Calculated properties

CuHfTiSb3 [No. 25]
functional: DFT (PBEsol)
ΔE_f: -0.37 eV/atom

monoclinic SrBiO3, (001) plane strained biaxially by +1.5%
functional: r2SCAN meta-GGA
m_e*: 0.36 m0

GaAlPAs [P3m1]
functional: HSE06@PBE
calculated E_gap: 1.85 eV

HfSiO4 [No. 113]
functional: DFT (PBEsol)
m_e*: 1.57 m0

tetragonal ZrO2, (001) plane strained biaxially by +1.5%
functional: DFT (PBE)
remark: without LO-TO splitting
highest phonon wavenumber at q = 0 (without LO–TO splitting): 606 cm⁻¹
measured: unstrained ZrO2 (tetragonal, P42/nmc): highest zone-centre phonon = 648 cm⁻¹ (powder, Raman spectroscopy)

WNbSiGe [No. 25]
functional: PET-OMAD-S (machine-learned potential)
V/N: 15.7 Å³ per atom

BaAl2SnO6 [No. 121]
functional: DFT (PBEsol)
ΔE_f: -2.46 eV/atom

GaInAsSb [No. 12]
functional: SCAN
calculated E_gap: 0.00 eV